Computed values

O5 S2 Sm2 Ti2 (space group I4/mmm) by revPBE -> cell volume per atom 15.8 Å3/atom [observed: volume = 15.22 Å³/atom (diffraction)]
tetragonal iron hemiboride (space group I4/mcm) by optB86b-vdW -> cell volume per atom 8.8 Å3/atom [observed: volume = 9.24 Å³/atom (diffraction)]
Co2FeSi (space group Fm-3m) by vdW-DF-cx -> cell volume per atom 10.8 Å3/atom
rutile FeF2 (space group P42/mnm) by DFT (PBEsol) -> cell volume per atom 11.5 Å3/atom [observed: volume = 12.16 Å³/atom (diffraction)]
orthorhombic Ba2SiO4 (space group Pnma) by DFT (r2SCAN) -> cell volume per atom 16.0 Å3/atom [observed: volume = 15.84 Å³/atom (diffraction)]
SnGeS3 (space group P21/c) by vdW-DF3-opt2 -> cell volume per atom 24.1 Å3/atom [observed: volume = 24.47 Å³/atom (diffraction)]
CaC2 (calcium dicarbide) (space group I4/mmm) by r2SCAN+D4 -> cell volume per atom 15.8 Å3/atom [observed: CaC2 (P-1): volume = 16.32 Å³/atom (diffraction)]
CsDyZnTe3 (space group Cmcm) by DFT (PBE) -> cell volume per atom 37.6 Å3/atom [observed: volume = 35.46 Å³/atom (153 K, diffraction)]
BeSO4 (space group I-4) by PET-OMATPES (a learned potential that was trained on r2SCAN), at its own relaxed structure and not DFT's -> cell volume per atom 11.5 Å3/atom [observed: volume = 11.59 Å³/atom (diffraction)]
karrooite (MgTi2O5) (space group Cmcm) by PET-OMATPES (a learned potential that was trained on r2SCAN), at its own relaxed structure and not DFT's -> cell volume per atom 11.4 Å3/atom [observed: volume = 11.37 Å³/atom (diffraction)]
CaB6 (calcium boride) (space group Pm-3m) by HSEsol -> cell volume per atom 10.0 Å3/atom [observed: volume = 10.17 Å³/atom (diffraction)]
In1 P2 Se6 Tl1 (space group P-1) by BLYP (remark: it relaxed far from the starting structure) -> cell volume per atom 38.3 Å3/atom [observed: volume = 26.06 Å³/atom (175 K, diffraction)]
rock-salt ytterbium(II) selenide by vdW-DF3-opt2 -> cell volume per atom 24.1 Å3/atom [observed: volume = 22.67 Å³/atom (diffraction)]
InBr (indium monobromide) (space group Cmcm) by vdW-DF3-opt2 -> cell volume per atom 31.7 Å3/atom [observed: volume = 32.67 Å³/atom (diffraction)]
chalcopyrite-type zinc tin diphosphide by DFT (LDA) -> cell volume per atom 21.7 Å3/atom
KBO2 (potassium metaborate) (space group R-3c) by BEEF-vdW -> cell volume per atom 15.2 Å3/atom [observed: volume = 14.37 Å³/atom (diffraction)]
Re2O7 (perrhenic anhydride) (space group P212121) by revPBE+D3 (remark: D3 may have made this false) -> cell volume per atom 15.0 Å3/atom [observed: volume = 14.38 Å³/atom (diffraction)]
AuCu3-type YPt3 by PET-MAD (a learned potential that was trained on r2SCAN), at its own relaxed structure and not DFT's -> cell volume per atom 17.3 Å3/atom [observed: volume = 16.93 Å³/atom (diffraction)]
H4 Mg10 O18 Si3 (space group Pnn2) by r2SCAN, at 300 K with vibrations -> cell volume per atom 9.0 Å3/atom [observed: volume = 8.94 Å³/atom (diffraction)]
α-Bi2O3 (space group P21/c) by LAK -> cell volume per atom 17.7 Å3/atom [observed: volume = 16.51 Å³/atom (diffraction)]
rutile-type iridium(IV) oxide by r2SCAN0 -> cell volume per atom 10.4 Å3/atom [observed: volume = 10.68 Å³/atom (diffraction)]
B3 Cr5 (space group I4/mcm) by r2SCAN+D3 -> cell volume per atom 8.9 Å3/atom [observed: volume = 9.18 Å³/atom (diffraction)]
Ag2MoI4O14 (space group C2/c) by MS2 -> cell volume per atom 14.6 Å3/atom [observed: volume = 14.80 Å³/atom (293 K, diffraction)]
NaAl11O17 (space group P63/mmc) by vdW-DF3-opt2 -> cell volume per atom 10.7 Å3/atom [observed: volume = 10.53 Å³/atom (diffraction)]